DFT results

Q: What does r2SCAN give for cubic Pt3Zr (remark: doubtful)?
A: The average Fermi velocity is 3.890 10⁵ m/s.

Task: estimate the SCAN+rVV10 result for SiPd2 (I4/mmm, no. 139) ([100], [001] shear strain component = +1.12%) (remark: doubtful).
Answer: average Fermi velocity 8.383 10⁵ m/s

Q: What does r2SCAN+SOC give for Sn2Ba (P6/mmm, no. 191) (remark: doubtful)?
A: The average Fermi velocity is 5.433 10⁵ m/s.

Task: estimate the PBEsol result for TaC (P6_3mc, no. 186) (using the TaN cell parameters) (remark: doubtful).
Answer: average Fermi velocity 3.922 10⁵ m/s

Task: estimate the TPSS result for AuNiAg2 (P4/mmm, no. 123) (at 1.5 gigapascals).
Answer: average Fermi velocity 4.605 10⁵ m/s

Q: What does r2SCAN-L give for L12 Pd3V (remark: doubtful)?
A: The average Fermi velocity is 2.508 10⁵ m/s.

Q: What does PBEsol give for In2BiS (R-3m) (remark: doubtful)?
A: The average Fermi velocity is 7.445 10⁵ m/s.

Task: estimate the WC result for CoIr2Zr (P4/mmm, no. 123) (-2.4% isotropic strain within the (100) plane).
Answer: average Fermi velocity 3.986 10⁵ m/s

Task: estimate the optB86b-vdW result for Re3Si (Fm-3m, no. 225) (using the Ti3Si cell parameters) (remark: doubtful).
Answer: average Fermi velocity 3.390 10⁵ m/s

Task: estimate the PBEsol result for InHf2N (R-3m, no. 166) (uniaxial strain ∥ [11-20]: +2%, transverse dimensions constant) (remark: doubtful).
Answer: average Fermi velocity 4.327 10⁵ m/s

Task: estimate the rev-vdW-DF2 result for Au2AgSn (R3m) (remark: doubtful).
Answer: average Fermi velocity 9.854 10⁵ m/s

Task: estimate the SCAN+rVV10 result for AlZnBa2 (Imm2, no. 44).
Answer: average Fermi velocity 3.822 10⁵ m/s

Q: What does r2SCAN give for cubic NbN?
A: The average Fermi velocity is 8.990 10⁵ m/s, the polycrystalline shear modulus in the Voigt-Reuss-Hill approximation is 127.6 GPa, the isotropic Young's modulus in the Voigt–Reuss–Hill (VRH) scheme is 338.5 GPa, the elastic tensor component C12 is 148.4 GPa, the elastic tensor component C44 is 74.50 GPa and the vt (polycrystal) is 3.927 km s⁻¹.
As measured, it has a shear modulus of 165 GPa (Voigt average of elastic constants measured by neutron scattering), a Young's modulus of 360 GPa (cubic, 298 K), a C12 of 134 GPa (295 K, neutron scattering) and a C44 of 117 GPa (295 K, neutron scattering). As measured, NbN (hexagonal epsilon-NbN, P63/mmc) has a transverse speed of sound of 4.91 km/s (ceramic, 300 K, ultrasonic interferometry).

Q: What does LDA (VWN) give for L12 Sn3La (Pm-3m, no. 221)?
A: The average Fermi velocity is 6.079 10⁵ m/s.

Task: estimate the HSE06 result for PtPd2Yb (P4/mmm, no. 123) ((001) plane strained biaxially by +1.6%, remaining dimensions unchanged).
Answer: average Fermi velocity 2.253 10⁵ m/s, strain-induced change in total energy 6.913 meV atom⁻¹ and half-trace of the in-plane stress tensor (compression negative) 3.867 GPa

Task: estimate the LDA result for NiOsSc2 (P4/mmm, no. 123).
Answer: average Fermi velocity 4.675 10⁵ m/s

Q: What does PBEsol+SOC give for ordered InAs0.5P0.5 (P4/mmm, no. 123) ([001], [110] shear strain component = +0.75%) (remark: doubtful)?
A: The average Fermi velocity is 6.587 10⁵ m/s.

Q: What does MS0 give for CrS (P6_3/mmc, no. 194) (remark: not the ground state)?
A: The average Fermi velocity is 3.937 10⁵ m/s, the spin polarization near the Fermi level is 33.47 % and the maximum site-projected spin moment is 3.392 Bohr magnetons.
In the lab, CrS (monoclinic, C2/c) shows an ordered moment of 3.4 μB (for Cr, neutron diffraction).

Q: What does LDA give for FePdS2 (P-6m2) (at 8 GPa) (remark: doubtful)?
A: The average Fermi velocity is 2.908 10⁵ m/s and the maximum site-projected spin moment is 0.000 Bohr magnetons.

Task: estimate the mBEEF result for Mo2WNb (Fm-3m, no. 225) (using the NbWCr2 cell parameters) (remark: doubtful).
Answer: average Fermi velocity 7.603 10⁵ m/s

Q: What does HSE06 give for BiLa (P4/mmm, no. 123) (at 3 gigapascals) (remark: doubtful)?
A: The average Fermi velocity is 2.584 10⁵ m/s.

Task: estimate the LAK result for PdGe (Cmcm, no. 63) (remark: doubtful).
Answer: average Fermi velocity 8.151 10⁵ m/s

Q: What does SOGGA give for ZrGe (P63/mmc) (started as wurtzite) (remark: doubtful)?
A: The average Fermi velocity is 4.545 10⁵ m/s.

Task: estimate the HSE06 result for AlCu2Ta (P4/mmm, no. 123).
Answer: average Fermi velocity 7.115 10⁵ m/s, polycrystalline shear modulus in the Voigt-Reuss-Hill approximation 77.60 GPa, isotropic Young's modulus in the Voigt–Reuss–Hill (VRH) scheme 199.3 GPa, elastic tensor component C11 250.2 GPa, elastic tensor component C12 104.8 GPa and elastic tensor component C13 126.1 GPa